Simulation summary

When Na<sub>4</sub>Li<sub>5</sub>Mg<sub>6</sub>GaSb<sub>8</sub>O<sub>32</sub> (space group No. 82) is calculated with r2SCAN meta-GGA, the E<sub>form</sub> is -2.0 eV/atom.
When HgMnGe<sub>2</sub>Te<sub>2</sub>O<sub>12</sub> (space group No. 147) is calculated with r2SCAN+U, the crystal density is 6.60 g/cc and the energy relative to competing phases is 0 meV atom⁻¹.
We ran r2SCAN+rVV10 on LiBa<sub>4</sub>B<sub>3</sub>N<sub>6</sub> (space group No. 229) and found that its cell volume per atom is 17 A^3/atom.
We ran DD-r2SCANH with spin-orbit coupling on CdP2H (space group C2/c) and found that its excess of the smallest direct bandgap over the fundamental bandgap at the DD-r2SCANH level is 0.11 eV.
When ordered Al<sub>2</sub>PI<sub>1.625</sub>Br<sub>1.375</sub> (space group No. 1) is calculated with r2SCAN meta-GGA, the bulk modulus K is 20 GPa.
When LuHfC<sub>2</sub> (space group No. 166) is calculated with r2SCAN meta-GGA, the E<sub>form</sub> is -0.7 eV/atom.
When lanthanum tungsten nitride (space group No. 29) is calculated with HSE06 hybrid DFT, the calculated band gap E<sub>g</sub> is 1.7 eV. In experiments on LaWN3 (R3c), the band gap is 1.2 eV (powder).
When ZnBe4Se5 (space group P21) is calculated with r2SCAN+rVV10, the crystal density is 4.57 g/cc, the energy relative to competing phases is 11 meV atom⁻¹ and the cohesive energy E<sub>c</sub> is 3.98 eV/atom.
When Zr2Ta4S (space group P4/nmm) is calculated with r2SCAN meta-GGA, the cell volume per atom is 19 A^3/atom.
We ran r2SCAN meta-GGA on TlRh<sub>2</sub>O<sub>4</sub> (space group No. 227) and found that its crystal density is 8.58 g/cc, its energy relative to competing phases is 45 meV atom⁻¹, its cohesive energy E<sub>c</sub> is 4.33 eV/atom and its DOS(E<sub>F</sub>) is 0.28 per eV per atom.
When the (001) surface plane of BaSiTeSe<sub>2</sub> (space group No. 62) is calculated with r2SCAN meta-GGA, the γ<sub>surf</sub> is 0.2 J m-2.
We ran r2SCAN meta-GGA on Mg3Ru2 (space group P4/mbm) and found that its calculated band gap E<sub>g</sub> is 0.0 eV.
We ran r2SCAN+rVV10 on lead monosulfide (space group No. 62) and found that its cell volume per atom is 26 A^3/atom. As measured, PbS (Fm-3m) has a volume of 26.06 Å³/atom (250 K, diffraction).
We ran r2SCAN meta-GGA on LaMn2SiN (space group Cmcm) and found that its maximum on-site magnetic moment is 2.96 μB, its J<sub>s</sub> is 0.00 T and its energy change from FM to the most stable non-FM ordering is -189 meV per magnetic atom.
We ran r2SCAN+rVV10 on BiMg<sub>3</sub>I<sub>3</sub> (space group No. 214) and found that its bulk modulus K is 26 GPa.
We ran r2SCAN meta-GGA on pyrochlore Gd<sub>2</sub>Mo<sub>2</sub>O<sub>7</sub> and found that its cell volume per atom is 13 A^3/atom.
When BaLaAlTiO<sub>6</sub> (space group No. 99) is calculated with r2SCAN meta-GGA, the E<sub>form</sub> is -3.5 eV/atom.
We ran r2SCAN+rVV10 on Ni2IrPt2AgAu (space group Cmmm) and found that its calculated band gap E<sub>g</sub> is 0.0 eV.
We ran r2SCAN meta-GGA on NbNiSi (space group No. 62) and found that its E<sub>form</sub> is -0.8 eV/atom.
We ran r2SCAN+rVV10 on LiSc<sub>2</sub>PSe<sub>2</sub> (space group No. 164) and found that its cell volume per atom is 20 A^3/atom.
We ran a hydrogen-like model (on r2SCAN+rVV10's band mass) on Cl on S's site in Lu2SeS2 (space group Immm) (remark: a hydrogen-like estimate) and found that its deepest defect energy level above the VBM or below the CBM, whichever is closer (DFT-HSE06) is 0.03 eV and its E<sub>C</sub> − E<sub>D</sub> for Cl (HSE06) is 0.03 eV.
We ran r2SCAN meta-GGA on the (331) surface plane of IrAl<sub>2</sub> (space group No. 225) and found that its γ<sub>surf</sub> is 1.5 J m-2.
When the (111) surface plane of Cs<sub>2</sub>HfTe<sub>3</sub> (space group No. 63) is calculated with r2SCAN+rVV10, the γ<sub>surf</sub> is 0.3 J m-2.
We ran r2SCAN meta-GGA on MoCoGe (space group No. 216) and found that its E<sub>form</sub> is 0.0 eV/atom.